DFT results

Calculations on MgHfRh4Zn2 (P4/mmm, no. 123) (P4/mmm order with 67% unlike pairs) with r2SCAN meta-GGA yield an average DOS within approximately ±0.4 eV of the Fermi level of 0.355 states/eV per atom and a total energy with respect to the P4/mmm configuration with 100% unlike-atom pairs of 1.051 meV per atom.
Calculations on Rb2PbCd2Se4 (C2/m, no. 12) with r2SCAN meta-GGA yield a lattice parameter a of 16.63 Å, a cell length b of 4.405 Å, a cell parameter along the c axis of 8.240 Å, a density of 5.360 g/cc, an average nearest-neighbour interatomic distance of 2.884 Å and a β angle of the conventional unit cell of 109.4 deg.
With SevenNet-0 (machine-learned potential), we obtain for Mg2HgBeTe4 (P3m1, no. 156) a bulk modulus K of 41 GPa.
Calculations on Ba2Li4Sn2SeS5Te2 (Cm) with DFT (PBEsol) yield a computed energy gap of 1.62 eV.
Calculations on MoCo2Cu (I4/mmm, no. 139) with TM yield an E_form of 0.09 eV/atom.
With MEAM (force field), we obtain for Co3Ni4 (I4/mmm, no. 139) (at 2 GPa) an atomic volume of 10.9 Å³/atom.
Calculations on CaSn4Se5 (R-3m, no. 166) (+1.2% shear strain between [0001] and [11-20]) with BEEF-vdW yield a computed energy gap of 0.21 eV.
Calculations on KPH (P1) (+3% uniaxial strain along [100], other dimensions held) with vdW-DF2 yield a CBM effective mass of 0.47 m0.
Calculations on HfSn3S4Te4 (C2, no. 5) with DFT-LDA yield an average DOS within approximately ±0.4 eV of the Fermi level of 0.373 states/eV per atom.
With HSE06 hybrid DFT, we obtain for half-Heusler TiPtGe (+1.2% biaxial strain in the (110) plane) an atomic volume of 17.6 Å³/atom.
With PBE0, we obtain for ScInGaAlAs4 (Pm, no. 6) (at 1 GPa) a computed energy gap of 2.10 eV.
With SevenNet-0 (machine-learned potential), we obtain for Sr3MoO6 (P21/c, no. 14) (at 8 GPa) an atomic volume of 14.2 Å³/atom.
Calculations on Hf2NbSnS8 (P2/m, no. 10) (-1% uniaxial strain along [001]) with r2SCAN+D3(BJ) yield an average DOS within approximately ±0.4 eV of the Fermi level of 0.266 states/eV per atom, an E_strained − E_unstrained of 0.908 meV per atom and a uniaxial stress σ (positive in tension) of -1.315 GPa.
Calculations on Cd6S5Te (R3, no. 146) with r2SCAN meta-GGA yield an atomic volume of 26.9 Å³/atom.
Experiment gives Cr2B3 (Cmcm) a volume of 8.10 Å³/atom (diffraction). Calculations on Cr2B3 (Cmcm, no. 63) with r2SCAN meta-GGA yield an atomic volume of 7.7 Å³/atom.
Calculations on In6Te2Se3S (P3m1) with SevenNet-0+D3(BJ) (machine-learned potential) yield an atomic volume of 30.4 Å³/atom.